First-principles data

Q: What does GGA-PBE give for ZnMnSeS (P3m1) (+0.8% biaxial strain in the (0001) plane)?
A: The magnetic moment is 1.25 μ_B/atom.

Task: estimate the TPSS result for Cr1 N2 Ta1 (#123) (spins ferromagnetic).
Answer: magnetic moment 0.59 μ_B/atom

Task: estimate the rVV10 result for Ag2 Cl6 Re1 (#148) (remark: not the ground state).
Answer: magnetic moment 0.33 μ_B/atom

Task: estimate the HSE result for spinel manganese gallium oxide.
Answer: magnetic moment 0.00 μ_B/atom

Task: estimate the GGA-PBEsol result for Fe2Mo (P63/mmc) (+2% biaxial strain in the (10-10) plane) (remark: doubtful).
Answer: magnetic moment 0.41 μ_B/atom

Task: estimate the GGA-PBE result for Zr3Mn3Bi2 (R32).
Answer: magnetic moment 0.76 μ_B/atom

Q: What does LDA give for cubic perovskite BaCrO₃ (remark: not the ground state)?
A: The magnetic moment is 0.38 μ_B/atom.

Q: What does r²SCAN give for manganese monoantimonide (MnSb) (#194) (started as Pnma)?
A: The magnetic moment is 1.66 μ_B/atom.
Measurements on it find a saturation moment per atom of 1.75 μB.

Task: estimate the GGA-PBE result for B2 CoHf.
Answer: magnetic moment 0.44 μ_B/atom

Task: estimate the WC result for F3 Li1 V1 (#148) (+0.5% biaxial strain in the (0001) plane).
Answer: magnetic moment 0.00 μ_B/atom

Q: What does r²SCAN give for Ga3 Pd1 Sm1 (#119)?
A: The magnetic moment is 1.17 μ_B/atom.

Task: estimate the LDA (VWN) result for AgCuCo (P3m1) (remark: not the ground state).
Answer: magnetic moment 0.52 μ_B/atom

Task: estimate the LDA result for copper cobaltite spinel.
Answer: magnetic moment 0.00 μ_B/atom

Q: What does GGA-PBE give for NbTi3O8 (C2/m) (-1.2% biaxial strain in the (001) plane)?
A: The magnetic moment is 0.00 μ_B/atom.

Q: What does HSE give for Cu1 N2 Rb1 Sc1 (#115) (+3% uniaxial strain along [100])?
A: The magnetic moment is 0.20 μ_B/atom.

Task: estimate the GGA-PBE result for Cd2 Cu1 Mn1 (#123).
Answer: magnetic moment 0.91 μ_B/atom